Computed values

In the lab, unstrained Ba3In2O6 (I4/mmm) shows a volume of 17.29 Å³/atom (diffraction). Within MACE-MPA-0 (machine-learned potential), Ba$_3$In$_2$O$_6$ (I4/mmm) (+2% axial strain in the [110] direction) is found to have a mean atomic volume of 18.3 Å3/atom. Within PET-OMAD-S (machine-learned potential), ZnHg$_3$Se$_4$ (Amm2) is found to have a mean atomic volume of 28.5 Å3/atom. Cs$_3$SO$_4$Cl (P$\bar{4}$3m) was studied in SevenNet-0 (machine-learned potential), where its mean atomic volume equals 27.8 Å3/atom. Ga$_2$AlP$_2$As (I$\bar{4}$m2) (external pressure of 2 GPa) was studied in PET-OMat-S (machine-learned potential), where its mean atomic volume equals 21.2 Å3/atom. Within PET-OMat-S (machine-learned potential), BaBe$_2$P$_2$ (P$\bar{3}$m1) is found to have a mean atomic volume of 19.0 Å3/atom. Ba$_3$SrAu$_4$Sn$_2$ (C2) was studied in DFT (r2SCAN), where its mean atomic volume equals 29.8 Å3/atom. Within DFT (PBEsol), In$_2$B$_3$P$_3$As$_2$ (R3m) is found to have a mean atomic volume of 16.7 Å3/atom. Within PET-OMat-S (machine-learned potential), Hf$_3$ScTa$_4$Ga$_4$ (I4mm) is found to have a mean atomic volume of 19.0 Å3/atom. Within DFT (PBEsol), Ga$_3$AlSb$_4$ (P$\bar{4}$3m) (external pressure of 2 GPa) is found to have a mean atomic volume of 27.8 Å3/atom. Within vdW-DF-cx, HfZrCSe (R3m) is found to have a mean atomic volume of 15.8 Å3/atom. GaAl$_3$Sb$_4$ (Pmm2) was studied in PET-MAD-S 1.6 (machine-learned potential), where its mean atomic volume equals 29.4 Å3/atom. Within r²SCAN+rVV10, AuF (I4/mmm) is found to have a mean atomic volume of 15.4 Å3/atom. Within hybrid DFT (HSE06), Rh$_5$Sn (Cmmm) is found to have a mean atomic volume of 14.4 Å3/atom. GaAl$_5$P$_3$As$_3$ (P3m1) was studied in DFT (PBEsol), where its mean atomic volume equals 21.6 Å3/atom. Within optPBE-vdW, In$_2$BNP$_2$ (Cm) is found to have a mean atomic volume of 17.7 Å3/atom. Within SCAN+rVV10, CeFeGe$_3$ (I4mm) (external pressure of 5 GPa) is found to have a mean atomic volume of 16.8 Å3/atom. In experiments on unstrained Ti2Pd (I4/mmm), the volume is 16.00 Å³/atom (diffraction). MoSi2-type Ti2Pd (I4/mmm) (+1.5% biaxial strain in the (110) plane) was studied in DFT (r2SCAN), where its mean atomic volume equals 16.2 Å3/atom. Sr$_2$SeTe (R$\bar{3}$m) was studied in DFT (r2SCAN), where its mean atomic volume equals 34.2 Å3/atom. As measured, CuAlSe2 (I-42d) has a volume of 21.54 Å³/atom (diffraction). Within rVV10, CuAu-ordered CuAlSe$_2$ (P$\bar{4}$m2) is found to have a mean atomic volume of 21.9 Å3/atom. Within DFT (r2SCAN), Ti$_6$PtAl (Pm$\bar{3}$) is found to have a mean atomic volume of 16.2 Å3/atom. Within GFN1-xTB (tight binding), Co$_3$Si (P6$_3$/mmc) (-1.2% axial strain in the [0001] direction) is found to have a mean atomic volume of 10.5 Å3/atom. Within DFT (PBEsol), MgCaZn3Te5 (Imm2) is found to have a mean atomic volume of 31.6 Å3/atom. MnRh$_2$Ga (Fm$\bar{3}$m) was studied in r²SCAN+rVV10, where its mean atomic volume equals 13.5 Å3/atom. Within r²SCAN+D3(BJ)-ATM, InAlBAs3 (Pmn21, orthorhombic) is found to have a mean atomic volume of 20.9 Å3/atom. Within r²SCAN-L, B2 IrAl ((110) biaxial strain, ε = +2.25%) is found to have a mean atomic volume of 13.9 Å3/atom. La4SnSe3 (I4/mmm) was studied in SG4, where its mean atomic volume equals 28.9 Å3/atom. Within DFT-LDA, ZnSeO4 (I41/a) is found to have a mean atomic volume of 11.4 Å3/atom. Within DFT (r2SCAN), K2Ag4BiAs (Pmm2) is found to have a mean atomic volume of 28.0 Å3/atom. W$_3$NbC$_2$Si$_2$ (P3m1) was studied in MS0, where its mean atomic volume equals 13.0 Å3/atom. Ca$_2$LaS$_3$ (P$\bar{3}$m1) was studied in hybrid DFT (HSE06), where its mean atomic volume equals 23.8 Å3/atom. LaSnP$_2$ (P4/mmm) was studied in DFT (r2SCAN), where its mean atomic volume equals 25.5 Å3/atom. AuAg$_2$ (C2/m) ((001) biaxial strain, ε = -1.5%) was studied in hybrid DFT (HSE06), where its mean atomic volume equals 17.4 Å3/atom.